Calculated properties

At the GGA-PBE level, cubic Pd$_{2}$Si (Fm$\bar{3}$m) shows an enthalpy of formation of -0.62 eV per atom. Measurements on Pd2Si (P-62m) find a formation enthalpy of -240 kJ/mol (298 K).

At the r2SCAN meta-GGA level, orthorhombic WNbO$_{4}$ (Cmmm) (remark: doubtful: it includes the strain energy of another functional's geometry) shows an enthalpy of formation of -2.38 eV per atom.

At the DFT-LDA level, monoclinic Ru$_{3}$W$_{3}$P$_{2}$ (Pm) shows an enthalpy of formation of -0.10 eV per atom.

At the PET-MAD-S 1.6+D3(BJ) (machine-learned potential) level, tetragonal MgScTe2I (I-4m2, No. 119) shows an enthalpy of formation of -1.10 eV per atom.

At the DFT-LDA level, SnGeSSe (R3m) (remark: doubtful: it relaxed to a cell whose proportions differ from the given one's by over 8%) shows an enthalpy of formation of -0.38 eV per atom.

At the DFT-LDA level, tetragonal In$_{4}$PSb$_{3}$ (P$\bar{4}$m2) shows an enthalpy of formation of -0.11 eV per atom.

According to r²SCAN+rVV10, orthorhombic SnO (Cmce) has an enthalpy of formation of -1.30 eV per atom. As measured, SnO (P4/nmm) has a formation enthalpy of -285.8 kJ/mol (298 K, Barin thermochemical tables).

At the r2SCAN meta-GGA level, orthorhombic GaIn$_{4}$Sb$_{5}$ (Imm2) shows an enthalpy of formation of -0.23 eV per atom.

According to PET-OMAD-S+D3(BJ) (machine-learned potential), trigonal Ga$_{3}$InSe$_{4}$ (P3m1) has an enthalpy of formation of -0.48 eV per atom.

At the SevenNet-l3i5 (machine-learned potential) level, orthorhombic In$_{2}$Ca$_{2}$O$_{5}$ (Ima2) shows an enthalpy of formation of -2.13 eV per atom.

According to r2SCAN meta-GGA, cubic NiCoMnSi (F$\bar{4}$3m) (remark: doubtful: it includes the strain energy of another functional's geometry) has an enthalpy of formation of -0.48 eV per atom.

At the GGA-PBE level, cubic CdCoEr$_{4}$ (F$\bar{4}$3m) shows an enthalpy of formation of -0.26 eV per atom.

According to GGA-PBEsol, orthorhombic Ni$_{5}$PtCoMn (Immm) has an enthalpy of formation of -0.06 eV per atom.

At the GGA-PBEsol level, monoclinic AlGa$_{3}$P$_{2}$As$_{2}$ (Cm) shows an enthalpy of formation of -0.38 eV per atom.

At the GGA-PBE level, Y2Pd8GaAl (Cmmm) (remark: doubtful: it includes the strain energy of another functional's geometry) shows an enthalpy of formation of -0.78 eV per atom.

At the PET-MAD-S 1.6 (machine-learned potential) level, Ca3PbF8 (P4/mmm) shows an enthalpy of formation of -3.84 eV per atom.

At the DFT-LDA level, tetragonal BiBa$_{2}$ScO$_{6}$ (P4/mmm) (P4/mmm order with 67% unlike pairs) (remark: doubtful: it includes the strain energy of another functional's geometry) shows an enthalpy of formation of -2.81 eV per atom.

At the PBE+D3 level, α-Ge$_{3}$N$_{4}$ (remark: doubtful: it includes the strain energy of another functional's geometry) shows an enthalpy of formation of -0.10 eV per atom. As measured, Ge3N4 (phase not stated) has a formation enthalpy of -68.2 kJ/mol, or -0.101 eV/atom (298 K).

According to MACE-MPA-0 (machine-learned potential), orthorhombic AgAs$_{2}$ (Pnnm) (remark: doubtful: it relaxed to a cell whose proportions differ from the given one's by over 8%) has an enthalpy of formation of 0.14 eV per atom.

According to PET-OMat-S (machine-learned potential), cubic SnPdCu$_{2}$ (Fm$\bar{3}$m) has an enthalpy of formation of -0.15 eV per atom.

At the GGA-PBEsol level, olivine MnLiPO$_{4}$ (remark: not the ground state) shows an enthalpy of formation of -2.17 eV per atom.

According to GGA-PBE, orthorhombic ZnHg$_{2}$CdTe$_{4}$ (Pmm2) has an enthalpy of formation of -0.30 eV per atom.

According to GGA-PBE, monoclinic Re$_{2}$NbMo (C2/m) (remark: doubtful: it includes the strain energy of another functional's geometry) has an enthalpy of formation of -0.02 eV per atom.

At the MACE-MPA-0 (machine-learned potential) level, 2H-AgInO2 (P63/mmc) shows an enthalpy of formation of -1.18 eV per atom.